Simulation summary

According to PBEsol, Ga incorporated on the Sn sublattice (GaSn) (site 1 of 2) in barium strontium tin oxide (Ba2SrSn3O9) (P4/mmm) (1 in 6) (remark: doubtful: the moment doesn't fit the electron count, so bands are partly filled on this k-mesh) has a total magnetization of the cell of 0.809 Bohr magnetons and a maximum spin magnetic moment on a single atom of 0.115 Bohr magnetons.

According to PBEsol, a (11-20)-oriented surface of 3R-CuLaO2 (5.7 Å film) has a calculated E_g of 1.7 eV.

At the PET-MAD-S 1.6 (machine-learned potential) level, Cl incorporated on the Te sublattice (ClTe) in PtSTe (P-3m1) (1 in 8) (remark: doubtful: it includes the strain energy of another functional's geometry) shows an energy of substitution of -0.7 eV.

At the PBEsol level, Sb incorporated on the S sublattice (SbS) in a sheet of SSeTi (1 in 12) shows an a of 3.407 angstrom, a thickness d from the bottommost to the topmost atom of 3.501 angstrom, an average distance from the dopant site to its 3 nearest neighbors of 2.819 angstrom and a change in the in-plane area per atom of -0.371 %.

At the MACE-MPA-0 (machine-learned potential) level, a (001)-oriented surface of BrNaO3 (P2_13) (6.7 Å film) shows a surface energy σ of 0.2 J m-2.

At the PBEsol level, a neutral Pb vacancy (site 2 of 3) in PbSiC2 (P3m1) (36-atom cell) (remark: doubtful: the moment doesn't fit the electron count, so bands are partly filled on this k-mesh) shows a total magnetization of the cell of 2.25 Bohr magnetons and a maximum spin magnetic moment on a single atom of 0.227 Bohr magnetons.

At the rSCAN level, a neutral Hf self-interstitial (Hf_{i}) in hafnium zirconium oxide (Hf3ZrO8) (Amm2) (24-atom cell, from the pure elements) (remark: doubtful: it includes the strain energy of another functional's geometry) shows a formation enthalpy of 4.5 eV.

At the PBE+D3 level, Br incorporated on the S sublattice (BrS) in Ga4SSe2Te (P3m1) (1 in 4) (remark: doubtful: it includes the strain energy of another functional's geometry) shows an energy of substitution of 0.8 eV.

At the PBE+D3(BJ) level, Sn incorporated on the Sb sublattice (SnSb) in AsGaInSb (P3m1) (1 in 9) (remark: doubtful: the moment doesn't fit the electron count, so bands are partly filled on this k-mesh) shows a calculated electronic gap between occupied and empty levels of 0.000 eV.

According to PBE+SOC, Cd substituting for Li in LiFeP (P4/nmm) (25% Cd) has a density of states within about 0.4 eV of the Fermi energy of 0.385 states/eV per atom.

At the PBE+D3 level, a (10-10)-oriented surface of ZnAl2 intermetallic (P-3m1) (14.5 Å film) shows a workfunction of 4.2 eV.

According to optB88-vdW, Zn incorporated on the In sublattice (ZnIn) (site 1 of 2) in In2O3 (indium(III) oxide) (Pbca) (1 in 16) (remark: doubtful: a missing or small moment may come from starting with too little spin, or none) has a total magnetization of the cell of 0.000 Bohr magnetons and a maximum spin magnetic moment on a single atom of 0.000 Bohr magnetons.

According to PBEsol, Fe substituting for Rh in RhCuAl2 (P4/mmm) (25% Fe) has a density of states within about 0.4 eV of the Fermi energy of 0.369 states/eV per atom, a total magnetization of the cell of 0.000 Bohr magnetons, a maximum spin magnetic moment on a single atom of 0.000 Bohr magnetons and a spin polarization near the Fermi level of 2.18 %.

According to LDA, Au2PdIn intermetallic (P4/mmm) has a density of states within about 0.4 eV of the Fermi energy of 0.391 states/eV per atom.

According to r2SCAN, iridium germanide (IrGe) (Pnma) has an average volume per atom of 16 Å³ per atom. In the lab, it shows a volume of 15.37 Å³/atom (diffraction).

At the LDA level, C14 Laves phase Fe2Ti shows an a of 4.587 angstrom, a cell parameter along the c axis of 7.553 angstrom, a ρ_calc of 7.701 g/cm3, a mean nearest-neighbour (NN) spacing of 2.399 angstrom and a minimum atomic pair distance r_min of 2.233 angstrom. As measured, Fe2Ti (P63/mmc) has a = 4.793, c = 7.81 Å (powder, energy-dispersive XRD at zero pressure).

At the PBE level, As2In6PSb3 (Cm) (remark: doubtful: the cell and its end members may not have kept one structure) shows a ΔE_mix vs. Cmc21 In3AsSb2 and Cmc21 In3AsP2 of 15.43 meV per atom.

At the BLYP level, a (110)-oriented surface of NbN (niobium nitride) (I4_1md) (5.1 Å film) (remark: doubtful: the gap is so narrow that the bands may be crossed or inverted) shows a calculated E_g of 0.1 eV. Experimentally, bulk NbN (Fm-3m) has a band gap of 0 eV (a metal, no gap).

At the SevenNet-0 (machine-learned potential) level, a (110)-oriented surface of MoOS (F-43m) (9.8 Å film) shows a surface energy σ of -0.4 J m-2.

According to GLLB-SC, a sheet of WMoS2Se2 (Pm) (2 layers) has a conduction-band effective mass of 0.44 mₑ.

According to r2SCAN+D4, a neutral O monovacancy (VO) (site 2 of 2) in gallium aluminum oxide (Ga3AlO6) (R3) (40-atom cell, from the pure elements) has a formation enthalpy of 5.8 eV.

At the PBE level, Co3Au intermetallic (Pm-3m) shows a ρ_calc of 12.23 g/cm3, a mean nearest-neighbour (NN) spacing of 2.618 angstrom, an a of 3.702 angstrom, an average distance between Au and its 12 nearest neighbours of 2.618 angstrom and an average distance between Co and its 12 nearest neighbours of 2.618 angstrom.

According to PBEsol+D3, a (110)-oriented surface of zincblende boron phosphide (16.0 Å film) (remark: doubtful: it includes the strain energy of another functional's geometry) has a surface energy σ of 2.5 J m-2.

According to r2SCAN, Al2AsP (P-4m2) has a ΔE_mix vs. F-43m AlP and F-43m AlAs of 7.077 meV per atom.

According to PBE+D3(BJ), a nanosheet of Hf3SSe5 (Cm) (2 layers) has an ionization potential (IP) of 5.5 eV.

At the PBE+D3(BJ) level, a nanosheet of hafnium tantalum platinum selenide (HfTaPtSe6) (Cm) (2 layers) (remark: doubtful) shows a density of states within about 0.2 eV of the Fermi energy of 0.422 states/eV per atom.

At the HSE06 level, a (11-20)-oriented surface of calcium cadmium arsenide (CaCd2As2) (P-3m1) (4.4 Å film) shows an EA of 3.3 eV.

According to HSE06@PBE, a (100)-oriented surface of HInO2 (Pmn2_1) (16.7 Å film) has an ionization potential (IP) of 7.7 eV.

According to PBE+D3(BJ), Nb incorporated on the Ta sublattice (NbTa) in tantalum tin selenide (TaSnSe4) (P-3m1) (25% Nb) (remark: doubtful) has a density of states within about 0.4 eV of the Fermi energy of 0.553 states/eV per atom.

According to PBE, HfTi5C3N3 (Pm) has a density of states within about 0.4 eV of the Fermi energy of 0.318 states/eV per atom.

According to r2SCAN, iridarsenite (iridium diarsenide) has a calculated E_g of 0.9 eV. Measurements on IrAs2 (P21/c) find an optical gap of 1.0 eV (298 K, approximate).

According to PBEsol, a (11-20)-oriented surface of delafossite CoO2Pt (4.2 Å film) has a mean nearest-neighbour (NN) spacing of 1.863 angstrom, a slab thickness d between the centres of the outermost atoms of 2.800 angstrom and a minimum atomic pair distance r_min of 1.819 angstrom.